Computed values

| formula | space group | system | method | result | measured |
|---|---|---|---|---|---|
| Ba2CaPbTe4 (barium calcium lead telluride) | P2/m | - | ωB97X | computed minimum direct energy gap 6.718 eV | - |
| ordered AlP0.8As0.2 | I-4m2 | uniaxially strained by -3.6% along [100], zero transverse strain | PBEsol | computed minimum direct energy gap 1.192 eV | - |
| FOSc | Pnma | - | HSE06 | computed minimum direct energy gap 7.101 eV | - |
| ordered Rb2Sr2As0.5P0.5Bi | I4mm | constrained to the Cs4Sr4AsPBi2 lattice | HSEsol | computed minimum direct energy gap 1.194 eV | - |
| PbS2 (lead sulfide) | I4/mcm | uniaxial strain ∥ [100]: +2.4% | HSE06 | computed minimum direct energy gap 1.408 eV; total energy per atom referenced to zero strain 1.565 meV/atom; uniaxial stress (+ tensile, − compressive) 0.883 GPa | - |
| HP1-S2Si | - | uniaxially strained by +2.4% along [010], zero transverse strain | rVV10 | computed minimum direct energy gap 3.161 eV | - |
| Sr3Zn2P4 (strontium zinc phosphide) | C2/m | constrained to the Ba3Zn2P4 lattice | HSE06 | computed minimum direct energy gap 0.527 eV | - |
| SrZn2O3 (strontium zinc oxide) | Cmmm | - | HSE12s | computed minimum direct energy gap 2.933 eV | - |
| Sr4ZrPb3O12 (strontium zirconium lead oxide) | P-1 | (010) in-plane biaxial strain of +1.6%, no out-of-plane cell relaxation | HISS | computed minimum direct energy gap 2.505 eV | - |
| PbHfO3 (lead hafnium oxide) | R3m | (0001)-plane biaxial strain: -1.5% | LDA | computed minimum direct energy gap 2.808 eV | unstrained PbHfO3 (perovskite, Pbam): band gap 3.4 eV (optical measurement) |
| CdHg2S5SeZn3 | Cm | (001)-plane biaxial strain: +2.4% | r2SCANh+SOC | computed minimum direct energy gap 1.378 eV; total energy per atom referenced to zero strain 9.365 meV/atom; mean biaxial stress (tension positive) 2.709 GPa | - |
| rhombohedral Al4C3 | - | (11-20)-plane biaxial strain: +1.5% | PBEsol+D3 | computed minimum direct energy gap 1.807 eV | - |
| Ta-Ru-Bi compound TaRuBi | F-43m | - | HSE06 | computed minimum direct energy gap 1.538 eV | - |
| ordered Ba0.8Sr0.2O | I4/m | under +3.38% shear between [110] and [001] | r2SCAN+D4 | computed minimum direct energy gap 2.510 eV | - |
| ordered SnSe1.75S0.25 | Cm | - | LDA | computed minimum direct energy gap 0.500 eV | - |
| Na2Hf2O5 | C2/m | - | PBE0 | computed minimum direct energy gap 5.788 eV | - |